DFT results

* rhombohedral CdMnTi₂O₆ [R3, #146], -0.75% equibiaxial strain in (0001): LDA+U net moment 0.50 μB per atom
* cubic CsRbCd₂F₆ [Fm3̄m, #225]: mBJ mean electron mass 0.55 electron masses
* rhombohedral ScSbSe₂Te [R3m, #160], -0.8% equibiaxial strain in (0001): PBE+D3(BJ) energy relative to the unstrained cell 1.112 meV/atom, mean in-plane stress, positive in tension -0.763 GPa
* tetragonal BaAu₂Se₂ [I4/mmm, #139]: PET-OMAD-S (machine-learned potential) lowest optical phonon at the zone centre (negative if imaginary) -50.82 cm⁻¹
* orthorhombic IrCuAl₂ [Cmme, #67], -1.2% equibiaxial strain in (010): DFT (PBEsol) longest distance from Ir to its first shell of neighbours 3.109 Å, strain normal to the (010) plane 0.729 %
* hexagonal aluminum antimonide [P6₃/mmc, #194]: PET-MAD-S 1.6 (machine-learned potential) energy relative to the zinc blende structure 285.3 meV/atom
* W3MoS8 [Imm2], -2% biaxial strain in the (010) plane: GFN1-xTB (tight binding) volume 16.6 Å³ per atom
* rhombohedral Mg₂GeSiO₆ [R3, #146]: DFT (PBE) mean electron mass 0.39 electron masses
* HfMgZn4 [Pmma], -0.75% biaxial strain in the (001) plane: DFT (PBE) density of states within about 0.4 eV of the Fermi level 0.496 states/eV per atom, energy relative to the unstrained cell 1.081 meV/atom, mean in-plane stress, positive in tension -1.279 GPa
* rutile tungsten dioxide: r2SCAN meta-GGA lowest optical phonon at the zone centre (negative if imaginary) 132.1 cm⁻¹
* monoclinic InAl₃NAs₃ [Cm, #8]: MACE-MPA-0 (machine-learned potential) volume 21.4 Å³ per atom
* gallium phosphide: GFN1-xTB (tight binding) bulk modulus 69 GPa [experiment: bulk modulus 89 GPa (cubic)]
* ZrCrN2 [P-3m1]: DFT (PBEsol) (remark: not the ground state) energy of formation -0.99 eV per atom
* hexagonal AgGa₄ [P6̄m2, #187], constrained to the AgAl₄ lattice: DFT-LDA calculated band gap 0.00 eV
* rhombohedral In₂PSb [R3m, #160]: revPBE+D3(BJ) (remark: without LO-TO splitting) top optical phonon 299 cm⁻¹
* trigonal selenium [P3₁21, #152], -2.25% equibiaxial strain in (0001): HSE06 hybrid DFT calculated smallest direct gap 0.901 eV [experiment: unstrained Se (P3221): smallest direct gap 1.95 eV (at an unstated temperature)]